Calculated properties

In3PAsSb (space group Cm), -1.2% biaxial strain in the (100) plane
functional: SevenNet-l3i5 (machine-learned potential)
volume: 30.2 Å³ per atom

potassium metathioborate (space group R3m)
functional: GGA-PBEsol
volume: 19.4 Å³ per atom
experimental value: KBS2 (R-3c): volume = 24.41 Å³/atom (diffraction)

ordered Mg0.5Zn0.5 (space group P63/mmc), -2% biaxial strain in the (0001) plane
functional: CHGNet 0.3.0 (machine-learned potential)
volume: 18.0 Å³ per atom

ordered SrZr0.5Hf0.5O3 (space group Amm2)
functional: GGA-PBE
volume: 14.4 Å³ per atom

Mo4S6SeTe (space group P3m1)
functional: PBE+D3(BJ)
volume: 18.3 Å³ per atom

Mn2Sm2O7 (space group Fd-3m)
functional: PBE+U
volume: 12.0 Å³ per atom

Nb2Mo2O11 (space group R-3m)
functional: PBE+D3(BJ)
volume: 15.7 Å³ per atom

W6Ta (space group I4/mmm), +1.5% biaxial strain in the (001) plane
functional: PET-MAD-S 1.6 (machine-learned potential)
volume: 16.5 Å³ per atom

BN (space group F-43m), -2% biaxial strain in the (001) plane
functional: PBE+D4
volume: 5.7 Å³ per atom
experimental value: unstrained BN (F-43m): volume = 5.91 Å³/atom (diffraction)

Ag2Na3Cl5 (space group C2/m), +0.75% uniaxial strain along [001]
functional: PET-OMat-S (machine-learned potential)
volume: 22.7 Å³ per atom

PtCuSr (space group Imma)
functional: SevenNet-0 (machine-learned potential)
volume: 19.5 Å³ per atom

SnHfO4 (space group P-4m2), at 20 GPa
functional: GGA-PBEsol
volume: 10.3 Å³ per atom

Ta2CN (space group P-6m2), +2.4% uniaxial strain along [0001]
functional: BLYP
volume: 11.8 Å³ per atom

InAu4Ag (space group P-6m2)
functional: MACE-MPA-0 (machine-learned potential)
volume: 19.0 Å³ per atom

ZnMgGeSb2 (space group P-6m2), at 0.5 GPa
functional: MACE-MPA-0 (machine-learned potential)
volume: 26.9 Å³ per atom

Si7C4Ge3 (space group R3m), at 1.5 GPa
functional: DFT-LDA
volume: 13.4 Å³ per atom

Nb2Ta2CN3 (space group I4/mmm), +3% biaxial strain in the (001) plane
functional: PET-OMAD-S (machine-learned potential)
volume: 11.1 Å³ per atom

TiZr2O6 (space group P-3m1)
functional: MACE-MPA-0 (machine-learned potential)
volume: 10.8 Å³ per atom

AgInSe (space group Pmmm), at 15 GPa
functional: PBE+D4
volume: 22.1 Å³ per atom

NaScF4 (space group R-3m)
functional: SevenNet-0 (machine-learned potential)
volume: 12.7 Å³ per atom
experimental value: NaScF4 (P31): volume = 12.50 Å³/atom (293 K, diffraction)

ordered Sn0.25Si0.75O2 (space group C2), +2% biaxial strain in the (001) plane
functional: rigid-ion Morse (force field)
volume: 15.5 Å³ per atom

ordered Cd0.5Zn0.5S0.5Se0.5 (space group Pmm2)
functional: PET-MAD-S 1.6 (machine-learned potential)
volume: 23.9 Å³ per atom

fluorite-type purple plague, -1.6% uniaxial strain along [001]
functional: EAM (force field)
volume: 19.9 Å³ per atom
experimental value: unstrained AuAl2 (Fm-3m): volume = 18.00 Å³/atom (diffraction)

Mg3Sb2As2P2 (space group Cmm2), -0.5% uniaxial strain along [010]
functional: GGA-PBEsol
volume: 26.5 Å³ per atom

copper nitride (space group Pm-3m), -3.6% uniaxial strain along [001]
functional: PBEsol+U
volume: 13.4 Å³ per atom
experimental value: unstrained Cu3N (Pm-3m): volume = 13.87 Å³/atom (diffraction)

GaHgMn4O7 (space group P63/mmc)
functional: PBE+U
volume: 13.7 Å³ per atom

cubic perovskite NbBaO3 (space group Pm-3m)
functional: DFT-LDA
volume: 13.6 Å³ per atom
experimental value: volume = 13.18 Å³/atom (diffraction)

PtHfSi (space group Pnma)
functional: PET-OMat-S+D3(BJ) (machine-learned potential)
volume: 15.7 Å³ per atom
experimental value: volume = 15.91 Å³/atom (diffraction)

SnNa4O3 (space group Cc), -0.8% biaxial strain in the (100) plane
functional: MACE-MPA-0+D3(BJ) (machine-learned potential)
volume: 16.2 Å³ per atom

ZrNb3O8 (space group Cmmm), +3.6% biaxial strain in the (010) plane
functional: SevenNet-l3i5 (machine-learned potential)
volume: 11.4 Å³ per atom

ordered In0.25Al0.75P0.5As0.5 (space group Pmm2), -0.8% uniaxial strain along [100]
functional: GGA-PBE
volume: 23.4 Å³ per atom

ZnScInO4 (space group R3m), +2% biaxial strain in the (0001) plane
functional: DFT-LDA
volume: 12.5 Å³ per atom